Computed values

With PBEsol+D3, we obtain for rhombohedral SnSi6C7 (R3m, no. 160) (-1.5% uniaxial strain along [0001]) a mean electron mass of 0.39 m_e.
With LDA, we obtain for ScGa2AlO6 (Cm) (+3% biaxial strain in the (001) plane) a longest distance from Al to its first shell of neighbours of 2.067 Å and a strain normal to the (001) plane of -1.764 %.
With GGA-PBEsol, we obtain for WMoO6 (Fm-3m) a volume of 13.6 Å³/atom.
Calculations on FeB-type TiSi (Pnma, no. 62) (+3% biaxial strain in the (001) plane, other dimensions held) with PET-OMat-S (machine-learned potential) yield an energy relative to the unstrained cell of 26.98 meV/atom and a mean in-plane stress, positive in tension of 8.997 GPa.
Calculations on hexagonal V4CP2 (P-62m, no. 189) with GGA-PBE yield a lattice constant a of 9.545 Å and a lattice constant c of 3.158 Å. When it is measured, a = 9.567, c = 3.166 Å (X-ray diffraction).
Calculations on anatase (TiO2) (-1.5% biaxial strain in the (001) plane) with GGA-PBEsol yield an energy relative to the unstrained cell of 4.507 meV/atom and a mean in-plane stress, positive in tension of -4.075 GPa.
With PET-OMat-S (machine-learned potential), we obtain for cubic Au3Ga (Pm-3m, no. 221) a volume of 17.7 Å³/atom.
With r2SCAN+D4, we obtain for willemite-II Si3N4 a volume of 9.5 Å³/atom. Experiment gives Si3N4 (P63/m) a volume of 10.39 Å³/atom (150 K, diffraction).
Calculations on tetragonal TlH2F (P4/mmm, no. 123) with GGA-PBEsol yield a density of states within about 0.2 eV of the Fermi level of 0.092 states/eV per atom.
With GGA-PBEsol, we obtain for monoclinic ordered TiSi0.5Ge0.5 (P2/m, no. 10) a shortest distance from Si to its first shell of neighbours of 2.584 Å and a longest distance from Si to its first shell of neighbours of 2.873 Å.
Calculations on trigonal ordered WS0.75Se1.25 (P3m1, no. 156) (+0.75% uniaxial strain along [0001]) with r2SCAN+rVV10 yield an energy relative to the unstrained cell of 0.118 meV/atom and a uniaxial stress, positive in tension of 0.334 GPa.
Calculations on a two-dimensional crystal of GeSb2Se2Te2 with HSE06@PBE yield a theoretical smallest direct gap of 1.031 eV.
Calculations on a sheet of GeBi2Te4 with GGA-PBEsol yield an electron affinity of 4.23 eV.
Calculations on cubic perovskite LaMnO3 (at 3 GPa) with GGA-PBE yield a net moment of 0.73 μB/atom.
Calculations on NaBaZrBiO6 (F-43m) (-0.5% biaxial strain in the (001) plane) with HSE06@PBE yield a theoretical smallest direct gap of 3.274 eV.
Calculations on rhombohedral ordered In0.2Ga0.4Al0.4Sb (R3m, no. 160) (-2% biaxial strain in the (0001) plane) with PET-MAD-S 1.6 (machine-learned potential) yield an energy relative to the unstrained cell of 8.094 meV/atom and a mean in-plane stress, positive in tension of -2.181 GPa.